Formula; Symmetry; Case; Theory; Remark; Result; lab value
Ca2CuGe; Amm2; constrained to the Ca2AgGe lattice; PBEsol; -; "mean distance to the nearest neighbour 2.818 Å; mean distance from the Cu site to its 9 nearest neighbours 3.022 Å"; -
Lu2NAs; P3m1; -; PBEsol; -; theoretical smallest direct gap 0.860 eV; -
Na3V6N11; P4bm; ε_[100] = -3%, uniaxial; PET-OMat-S (machine-learned potential); -; volume 14.2 Å³ per atom; -
LaBi2O4Cl; P4/mmm; shear strain of +0.75% between the [110] and [001] directions; PBEsol; without LO-TO splitting; highest zone-center phonon 505 cm⁻¹; -
PZT 50/50; Amm2; (001) plane strained biaxially by -2.25%; MACE-MPA-0 (machine-learned potential); -; "energy relative to the unstrained cell 4.760 meV/atom; mean in-plane stress, positive in tension -2.331 GPa"; -
Fe2Co3Ag3; P4mm; ε_[100] = -1.2%, uniaxial; SevenNet-0 (machine-learned potential); -; volume 13.6 Å³ per atom; -
Ba2H3NO6; P-62m; -; MACE-MPA-0 (machine-learned potential); -; volume 13.8 Å³ per atom; volume = 13.09 Å³/atom (150 K, diffraction)
Cu2Mn5Si4O14; P-1; -; PBE+U; -; formation energy -2.41 eV per atom; -
PtNi3Si4; Pmc21; -; SevenNet-l3i5 (machine-learned potential); -; formation energy -0.56 eV per atom; -
ordered Ge0.9Sn0.1; Imm2; -; GFN1-xTB (tight binding); without LO-TO splitting; highest zone-center phonon 238 cm⁻¹; -
novgorodovaite (CaCH2O3Cl); -; (001) plane strained biaxially by -0.5%; PBEsol; doubtful; hole mass (harmonic mean over directions) 2.709 m_e; -
TaWRu3Co3; P4mm; +1.5% (001) biaxial strain, out-of-plane dimension fixed; PBEsol; -; "density of states within about 0.2 eV of the Fermi level 0.937 states/eV per atom; energy relative to the unstrained cell 11.20 meV/atom; mean in-plane stress, positive in tension 9.229 GPa"; -